compound, space group, case, experimental value, theory, remark, result
CoPdAs, F-43m, -, -, DFT-PBEsol, -, volume 14.5 A^3/atom
SnSi5C6, P3m1, -, -, DFT-r2SCAN, -, cell length a 3.159 Å; lattice constant c 15.59 Å; density 4.082 g/cc; ⟨dNN⟩ 1.896 Å; shortest Sn–X distance (X in the first shell) 2.048 Å; distance from tin to the furthest atom in its first coordination sphere 2.200 Å
PdAuZn, I4mm, -, -, DFT-PBEsol, -, K0 166 GPa
Mg₃PtZn₃Ge₂, "P-62m, No. 189", -, -, PET-OMAD-S (machine-learned potential), -, "elastic modulus C44 12.97 GPa; isotropic Poisson ratio (VRH) 0.407; polycrystalline P-wave velocity 3.900 km/s; speed of sound (shear waves, polycrystal) 1.545 km/s; θD from elastic constants 202.7 K"
CsMg₄PAs₂, "P4/mmm, No. 123", (100) in-plane biaxial strain of -1%, -, DFT (LDA), -, calculated direct band gap 1.041 eV
ordered Rb₂S₀.₅Se₀.₅, "R-3m, No. 166", -, -, PET-OMAD-S (machine-learned potential), -, Hill shear modulus 6.97 GPa; Young's modulus (Voigt–Reuss–Hill average) 18.34 GPa; elastic modulus C11 24.59 GPa; elastic modulus C12 11.81 GPa; elastic modulus C13 12.69 GPa; elastic modulus C33 24.99 GPa
In2SnSi3O11, P1, -, -, SevenNet-l3i5+D3(BJ) (machine-learned potential), -, ΔHf -2.11 eV/atom
NbCoPb, "F-43m, No. 216", -, -, DFT-HSE06, -, calculated VBM–CBM gap 1.34 eV
Hf2C, P-3m1, -, -, DFT-HSE06, -, DOS near EF (about ±0.2 eV) 0.493 states/eV per atom; average Fermi velocity 4.287 10⁵ m/s
CrNb₂CN₂, "Immm, No. 71", (010) in-plane biaxial strain of +3%, -, rev-vdW-DF2, -, calculated VBM–CBM gap 0.00 eV
titanium monoselenide, "P-6m2, No. 187", -, TiSe (P63/mmc): volume 17.06 Å³/atom (diffraction), DFT-PBEsol, -, volume 16.5 A^3/atom
Al3InS6, R3, on the lattice of Sc3InS6, -, DFT-PBEsol, doubtful, low-frequency dielectric constant 27.8